DFT results

[PET-OMat-S (machine-learned potential)] Mn2CaSb2 in P-3m1 (remark: not the ground state; doubtful: it relaxed to a cell whose proportions differ from the given one's by over 8%): atomic volume = 26.7 Å3/atom
[BEEF-vdW] Fe4CoGa5 in P4/mmm: electronic density of states near the Fermi level (within about 0.2 eV) = 0.980 states/eV per atom, spin polarisation near the Fermi level = -68.51 %, largest local magnetic moment (spin contribution) = 0.760 μB
[LDA] Mn2GeCl6 in C2/m, on the lattice of Mn2GeBr6: magnetic moment = 1.11 Bohr magnetons per atom
[r²SCAN] Sn2Mn in I4/mcm, +2.4% biaxial strain in the (110) plane: atomic volume = 22.2 Å3/atom [lab value: unstrained Sn2Mn (I4/mcm): volume = 20.13 Å³/atom (diffraction)]
[mTASK] AlLaSiO in P63mc, at 5 GPa: me* = 0.29 mₑ
[PBEsol] Ba2YZrO6 in C2/m: formation energy per atom = -3.14 eV per atom
[PBEsol] Zn3HgPb3S7 in R3m: me* = 0.83 mₑ
[r2SCAN+D3(BJ)] TaRbF6 in Cmme, at 2.5 GPa (remark: doubtful): orientationally averaged effective hole mass (harmonic average) = 3.385 mₑ
[BEEF-vdW] GaBPAs in R3m, -1.2% biaxial strain in the (0001) plane: frequency of the lowest Γ-point optical mode (negative values denote imaginary frequencies) = 99.85 cm-1
[r²SCAN] Ti3VC2P2 in P-6m2, P-6m2 order with 20% unlike pairs: atomic volume = 12.2 Å3/atom
[HISS] Ag2AuSb4 in C2/m, -0.5% biaxial strain in the (001) plane: calculated E_gap = 0.00 eV
[OFR2] InPd7 in I4/mmm, at 5 GPa: electronic density of states near the Fermi level (within about 0.2 eV) = 1.204 states/eV per atom
[vdW-DF-cx] NbMgSr2O6 in C2/m, +1.5% biaxial strain in the (001) plane: electronic density of states near the Fermi level (within about 0.2 eV) = 0.627 states/eV per atom
[r2SCAN+rVV10] MnTa2S2Se4 in P3m1, spins alternating (0001) planes: electronic density of states near the Fermi level (within about 0.4 eV) = 0.390 states/eV per atom, largest local magnetic moment (spin contribution) = 3.430 μB
[HSE06] AlCd2AgS4 in Aem2: atomic volume = 23.4 Å3/atom
[SevenNet-0 (machine-learned potential)] HgAuF5 in C2/m: formation energy per atom = -1.09 eV per atom